We ran PBE on S5 Ta1 V1 (space group I4mm) and found that its volumetric mass density is 2.904 g cm⁻³, its average distance from each atom to its closest neighbor is 2.241 Å, its a is 6.330 Å, its length of lattice vector c is 11.19 Å and its average distance from the S site to its 2 nearest neighbors is 2.293 Å.

We ran LDA on SnSiO4 (space group Cmmm) (at 3 GPa) and found that its effective mass of electrons is 0.30 m_e.

When sinoite (disilicon dinitride oxide) (at 16 GPa) is calculated with PET-OMAD-S (machine-learned potential), the atomic volume is 10.3 Å³ per atom. In the lab, Si2N2O (Cmc21) at ambient pressure shows a volume of 11.76 Å³/atom (diffraction).

When Co2 Ni1 Si6 (space group P3̄m1) (+1.2% biaxial strain in the (11-20) plane) is calculated with LDA, the density of states within about 0.2 eV of the Fermi energy is 0.249 states/eV per atom.

We ran PET-OMat-S+D3(BJ) (machine-learned potential) on InGaSSe (space group P3m1) and found that its atomic volume is 25.4 Å³ per atom.

We ran PW91 on Mo2 P4 Ta1 W1 (space group P3m1) and found that its density of states within about 0.2 eV of the Fermi energy is 0.813 states/eV per atom.

When Br1 F1 Na2 (space group R3̄m) (on the lattice of Na2FCl) is calculated with PBEsol, the static εr is 6.0.

When Ge4 Si4 Ti3 Zr1 (space group C2) is calculated with PBE, the atomic volume is 16.0 Å³ per atom.

When As2 Eu1 Pd2 (space group P4/mmm) is calculated with PET-OMat-S (machine-learned potential), the lowest zone-center optical phonon frequency (negative if imaginary) is 79.82 cm⁻¹.

We ran r2SCAN on Cu2AlGaO4 (space group Imm2) and found that its volumetric mass density is 5.720 g cm⁻³, its average distance from each atom to its closest neighbor is 1.880 Å, its a is 2.906 Å, its unit-cell parameter b is 22.77 Å, its length of lattice vector c is 5.049 Å and its average distance from the Al site to its 6 nearest neighbors is 1.918 Å.

We ran PBEsol on Ca2 O6 Sn1 Zr1 (space group P4/mmm) and found that its effective mass of electrons is 0.33 m_e.

We ran PBEsol on MnP-type iridium monosilicide (at 10 GPa) and found that its atomic volume is 13.5 Å³ per atom. When IrSi (Pnma) at ambient pressure is measured, the volume is 13.99 Å³/atom (diffraction).

When SrZn3O4 (space group R-3m) is calculated with PBE+D3(BJ), the computed band gap Eg is 1.49 eV.

When Si5 Sn7 (space group P3m1) (-3% biaxial strain in the (0001) plane) is calculated with PBEsol (remark: doubtful), the strain energy per atom is 17.17 meV per atom.

When Br1 Cs1 I5 Rb1 Si1 (space group Imm2) (+1.6% biaxial strain in the (001) plane) is calculated with HSE06@PBE, the computed minimum direct energy gap is 1.181 eV.

We ran AM05 on Nb1 O4 W1 (space group Cmmm) (-0.8% biaxial strain in the (001) plane) and found that its strain energy per atom is 2.385 meV per atom and its average in-plane normal stress (+ tensile, − compressive) is -4.344 GPa.

When rock-salt barium sulphide (space group Fm3̄m) is calculated with LAK, the atomic volume is 33.9 Å³ per atom. Experimentally, it has a volume of 32.58 Å³/atom (diffraction).

When Ag1 In1 S1 Se1 (space group I2₁2₁2₁) is calculated with MACE-MPA-0 (machine-learned potential), the enthalpy of formation is -0.44 eV atom⁻¹.

When Ga2 Li1 Na1 Te4 (space group P4̄2₁m) is calculated with WC (remark: doubtful: it includes the strain energy of another functional's geometry), the enthalpy of formation is -0.43 eV atom⁻¹.

We ran PBE on zinc-blende ZnS (space group F-43m) and found that its computed minimum direct energy gap is 2.011 eV. In the lab, it shows a band gap of 3.68 eV (zincblende, 300 K).

We ran PBE+D3(BJ) on RhP4 (space group Immm) and found that its enthalpy of formation is -0.01 eV atom⁻¹.

When ordered MoSe₁.₅Te₀.₅ (space group P3m1) (-1.5% uniaxial strain along [0001]) is calculated with GW (G0W0@PBE), the computed band gap Eg is 0.86 eV. Experiment gives MoSe1.5Te0.5 (alloy, P63/mmc) an optical gap of 1.42 eV (1 layer, photoluminescence peak).

When ZnSiPSb (space group I212121) is calculated with SevenNet-l3i5 (machine-learned potential), the lowest zone-center optical phonon frequency (negative if imaginary) is 80.48 cm⁻¹.

When Al3As2Sb (space group P3m1) is calculated with PBEsol (remark: doubtful), the effective mass of electrons is 0.10 m_e.

We ran PBEsol on δ1-molybdenum mononitride (-3% biaxial strain in the (0001) plane) and found that its density of states within about 0.2 eV of the Fermi energy is 0.511 states/eV per atom, its average Fermi velocity is 6.848 10⁵ m/s, its strain energy per atom is 41.41 meV per atom and its average in-plane normal stress (+ tensile, − compressive) is -23.26 GPa.

We ran PBEsol on B2 nickel monoaluminide and found that its elastic stiffness coefficient c44 is 128.0 GPa, its Poisson's ratio (Voigt–Reuss–Hill average) is 0.302, its longitudinal sound velocity vl (polycrystalline) is 6.774 km s⁻¹, its polycrystalline shear wave velocity is 3.609 km s⁻¹ and its Debye temperature from elastic constants is 528.2 K. Experimentally, NiAl (Pm-3m) has a C44 of 112 GPa (B2, single crystal, 298 K) and a Poisson's ratio of 0.313 (298 K).

We ran PBEsol on Ba2 O9 Sr1 Ti3 (space group Cmmm) (+2.4% uniaxial strain along [100]) and found that its directionally averaged hole effective mass (harmonic mean) is 1.167 m_e, its strain energy per atom is 5.966 meV per atom and its stress along the uniaxial loading direction (positive for tension) is 6.643 GPa.

We ran LAK on Si4 Ta1 Ti1 (space group Amm2) and found that its density of states within about 0.2 eV of the Fermi energy is 0.383 states/eV per atom.

When Mg1 S2 Se1 Zn2 (space group P3m1) is calculated with PBEsol, the directionally averaged hole effective mass (harmonic mean) is 0.335 m_e.

We ran PBEsol on Co1 Ni2 Ru1 (space group C2/m) and found that its density of states within about 0.2 eV of the Fermi energy is 1.563 states/eV per atom, its average Fermi velocity is 2.390 10⁵ m/s, its spin polarization ratio near the Fermi energy is -13.72 % and its largest single-site spin moment (m_max) is 1.301 μ_B.

When ordered Cd₀.₅Zn₀.₅O (space group P3m1) is calculated with MACE-MPA-0 (machine-learned potential), the relative energy vs. the Pmc21 polymorph is 33.66 meV per atom.

When Fe1 Ge1 Sc1 (space group P6̄2m) (+1% biaxial strain in the (10-10) plane, other dimensions held) is calculated with LDA, the computed band gap Eg is 0.00 eV.